Computed values

Mn3Cr2Se6 (space group #12) by r2SCAN meta-GGA → net magnetic moment 0.0 μB per atom
KSbF6 (space group #148) by r2SCAN meta-GGA → net magnetic moment 0.0 μB per atom
Mn4WN5 (space group P21) by r2SCAN meta-GGA → net magnetic moment 0.1 μB per atom
Cd2ZnAsI3 (space group #38) by r2SCAN meta-GGA → net magnetic moment 0.0 μB per atom
RbAgNi2F6 (space group #155) by r2SCAN meta-GGA → net magnetic moment 0.0 μB per atom
Co5F14 (space group #2) by r²SCAN+U → net magnetic moment 0.2 μB per atom
USbSe (space group #129) by r2SCAN meta-GGA (remark: the magnetic order is undecided) → net magnetic moment 0.9 μB per atom [lab value: saturation moment per atom = 0.56 μB (5 K, spontaneous moment from easy-axis magnetisation)]
Ra2AcSbO6 (space group #186) by HSE06 hybrid DFT → net magnetic moment 0.0 μB per atom
Sc4Hf6Ni9 (space group #2) by r2SCAN meta-GGA → net magnetic moment 0.0 μB per atom
La3Al (space group #166) by r2SCAN meta-GGA (remark: the magnetic order is undecided) → net magnetic moment 0.2 μB per atom
ordered Cs0.5Li0.5AuS (space group #67) by r²SCAN+rVV10 → net magnetic moment 0.0 μB per atom
Li3BaCd (space group #8) by r2SCAN meta-GGA → net magnetic moment 0.1 μB per atom